Computed values

As measured, YAlO3 (P63/mmc) has a volume of 12.34 Å³/atom (diffraction). Calculations on YAlO₃ (yttrium monoaluminate) (#148) with LDA yield a volume of 10.9 Å³ per atom.